Simulation summary

With HSEsol, we obtain for a sheet of SnS2 (+4% biaxial strain in its plane) a calculated band gap of 2.42 eV.
With r2SCAN+D3(BJ), we obtain for AlB2N3 (P3m1, trigonal) (remark: doubtful: so small a gap may close between the k-points) a calculated band gap of 0.04 eV.
With HSE06@PBE, we obtain for HfO6SnSr2 (C2/m, monoclinic) (at p = 8 GPa) a calculated band gap of 6.45 eV.
Calculations on BiLuO3 (P3m1, trigonal) with PBE+D3 yield a calculated band gap of 1.53 eV.
With PBE+D3, we obtain for Ag5Cl2PS4 (Amm2, orthorhombic) ([001] axis strained uniaxially by +1%) a calculated band gap of 1.40 eV. In experiments on unstrained Ag5Cl2PS4 (Amm2), the optical gap is 2.71 eV (at room temperature, by diffuse reflectance).
Calculations on γ-germanium nitride (+1.5% biaxial strain parallel to (001)) with r2SCAN0 yield a calculated band gap of 4.15 eV.
With HSE06, we obtain for Cr3MoO8 (Cmmm, orthorhombic) a calculated band gap of 0.00 eV.
With B3LYP, we obtain for monoclinic nickel tungstate (FM) a calculated band gap of 3.29 eV. In the lab, NiWO4 (P2/c) shows an optical gap of 3.0 eV (from a Tauc plot that assumes an indirect gap, at room temperature, by optical absorption, on a platelet of compacted powder).
With LDA, we obtain for ScGe2SbTe5 (P3m1) a calculated band gap of 0.25 eV.
With HSE06@PBE, we obtain for MoS2Se2W (P-6m2, hexagonal) ([1-100] axis strained uniaxially by +2%) a calculated band gap of 1.24 eV. Measurements on MoS2Se2W (alloy, P63/mmc) find an optical gap of 1.74 eV (nanostructure, UV-Vis absorbance).
With PBEsol, we obtain for HfO8Ti2Zr (P422, tetragonal) ([110] axis strained uniaxially by -4.5%) a calculated band gap of 2.83 eV.
Calculations on AlGa2N3 (P3m1, trigonal) with HSE06@PBE yield a calculated band gap of 3.77 eV. In the lab, AlGa2N3 (alloy, P63mc) shows a band gap of 4.09 eV (film, photoluminescence peak).
Calculations on ordered Ti0.25Zr0.75O2 (Amm2, orthorhombic) (in the unit cell of HfZr3O8) with PBE yield a calculated band gap of 2.58 eV.
With LDA, we obtain for AlGa3InSb5 (R3m, rhombohedral) (+2% biaxial strain parallel to (0001)) a calculated band gap of 0.00 eV.
Calculations on rock-salt RbBr (Fm-3m) with GW (G0W0 from LDA) yield a calculated band gap of 6.69 eV. When it is measured, the band gap is 7.2 eV (rock salt, mostly low-temperature values).
Calculations on a sheet of Ti2W2MoS10 (on the lattice of Nb2W2MoS10) with PBEsol yield a calculated band gap of 0.00 eV.
Calculations on NiAuIn2 (C2/m) with r2SCAN yield a calculated band gap of 0.00 eV.
Calculations on ordered Ge2.5Si0.5N4 (R-3m, rhombohedral) ([1-100] axis strained uniaxially by -2.4%) with PBEsol yield a calculated band gap of 1.91 eV.
Calculations on Nb2O5 (niobium(V) oxide) (Pbam, orthorhombic) (+1.5% biaxial strain parallel to (010)) with LDA yield a calculated band gap of 2.29 eV. In experiments on unstrained Nb2O5 (amorphous), the band gap is 3.4 eV.
Calculations on ordered AlP0.5As0.5 (P-4m2, tetragonal) (+4.5% shear deformation between [001] and [110]) with PBE yield a calculated band gap of 1.24 eV.
With vdW-DF-C09, we obtain for AlAs3Ga2 (Imm2, orthorhombic) ([010] axis strained uniaxially by +1.6%) a calculated band gap of 0.83 eV.
Calculations on BiBr6Cs2Li (Fm-3m, cubic) with SCAN yield a calculated band gap of 3.13 eV.
Calculations on AsCaNaO4 (Pnma, orthorhombic) with B3LYP yield a calculated band gap of 5.71 eV.
Calculations on paraelectric lithium niobate (R-3c, rhombohedral) with WC yield a calculated band gap of 2.41 eV. Experiment gives LiNbO3 (R3c) a band gap of 4.19 eV (ultraviolet reflectivity).